Calculated properties

With G0W0 from r2SCAN, we obtain for monoclinic KAgBi₂O₄ (space group C2, no. 5) a one-shot GW band gap of 2.40 eV.

With G0W0 from r2SCAN, we obtain for triclinic LiBeBO₃ (space group P-1, no. 2) a one-shot GW band gap of 9.91 eV.

With G0W0 from r2SCAN, we obtain for rhombohedral ordered Ba₀.₅Sr₀.₅O (space group R-3m, no. 166) a one-shot GW band gap of 4.60 eV.

Calculations on double perovskite strontium zinc tungstate (space group P2₁/c, no. 14) with G0W0 from r2SCAN yield a one-shot GW band gap of 5.02 eV.

Calculations on orthorhombic K₂HoF₅ (space group Pnma, no. 62) with G0W0 from r2SCAN (remark: 4f levels left out) yield a one-shot GW band gap of 11.62 eV.

With G0W0 from r2SCAN, we obtain for NaGa(SeO4)2 (space group C2/m) a one-shot GW band gap of 6.10 eV.

With G0W0 from r2SCAN, we obtain for monoclinic BeGeAsP (space group Cc, no. 9) a one-shot GW band gap of 1.58 eV.

With G0W0 from r2SCAN, we obtain for orthorhombic InAsSe (space group Pnma, no. 62) a one-shot GW band gap of 1.33 eV.

Calculations on monoclinic SbSe₂ (space group C2/m, no. 12) with G0W0 from r2SCAN yield a one-shot GW band gap of 1.29 eV.

Calculations on triclinic SrSiO₃ (strontium metasilicate) (space group P-1, no. 2) with G0W0 from r2SCAN yield a one-shot GW band gap of 7.63 eV.

Calculations on monoclinic Ag₂CdSiTeS₃ (space group Cm, no. 8) with G0W0 from r2SCAN yield a one-shot GW band gap of 1.68 eV.

With G0W0 from r2SCAN, we obtain for monoclinic ordered Sc₀.₂₅Al₀.₇₅N (space group Pm, no. 6) a one-shot GW band gap of 5.36 eV.

With G0W0 from r2SCAN, we obtain for tetragonal RbBa₂Ta₃O₁₀ (space group P4/mmm, no. 123) a one-shot GW band gap of 3.93 eV.

With G0W0 from r2SCAN, we obtain for orthorhombic Bi₂TeO₆ (space group Cmce, no. 64) a one-shot GW band gap of 3.27 eV.

With G0W0 from r2SCAN, we obtain for trigonal Bi₂Sn₂S₅ (space group P-3m1, no. 164) a one-shot GW band gap of 0.82 eV.

Calculations on trigonal ordered GaSe₀.₅S₀.₅ (space group P3m1, no. 156) with G0W0 from r2SCAN yield a one-shot GW band gap of 2.03 eV.

With G0W0 from r2SCAN, we obtain for rhombohedral La₄Ti₃O₁₂ (space group R-3, no. 148) a one-shot GW band gap of 4.90 eV. In experiments on it, the band gap is 3.9 eV (powder, diffuse reflectance).

Calculations on orthorhombic ZnSiN2 (space group Pna21) with G0W0 from r2SCAN yield a one-shot GW band gap of 5.23 eV.

With G0W0 from r2SCAN, we obtain for CdGa4Sb4Se (space group Cm) a one-shot GW band gap of 0.80 eV.

Calculations on trigonal ordered CdSe₀.₅S₀.₅ (space group P3m1, no. 156) with G0W0 from r2SCAN yield a one-shot GW band gap of 2.00 eV.

With G0W0 from r2SCAN, we obtain for rhombohedral Sc₃GaO₆ (space group R-3, no. 148) a one-shot GW band gap of 7.14 eV.

Calculations on cubic NaSrSnNbO₆ (space group F-43m, no. 216) with G0W0 from r2SCAN yield a one-shot GW band gap of 5.56 eV.

Calculations on Tm4Zr3O12 (space group P-1) with G0W0 from r2SCAN (remark: 4f levels left out) yield a one-shot GW band gap of 6.50 eV.

Calculations on orthorhombic Sr₃GeO (space group Pnma, no. 62) with G0W0 from r2SCAN yield a one-shot GW band gap of 0.99 eV.